Simulation summary

- Li2GeSe2Te (Imm2, No. 44), under biaxial strain of +3% in the (001) plane: r²SCAN (remark: without LO-TO splitting) highest zone-center phonon frequency 349 cm-1
- Ru2CuPtO8 (Immm), -0.5% biaxial strain in the (100) plane: PET-OMat-S (machine-learned potential) energy relative to the unstrained cell 0.532 meV/atom, mean in-plane stress, positive in tension -1.601 GPa
- Ga2Si2O7 (C2/m, No. 12): PBEsol hole mass (harmonic mean over directions) 1.537 m_e, shear modulus (Hill average) 60.71 GPa, Young's modulus (Hill average) 164.2 GPa, Poisson's ratio (Hill average) 0.352, longitudinal speed of sound in a polycrystal 7.726 km/s
- β-CuCNS (R3m, No. 160): r2SCAN-L volume 17.1 Å³/atom; vs experimental value: CuCNS (Pbca): volume = 16.53 Å³/atom (diffraction)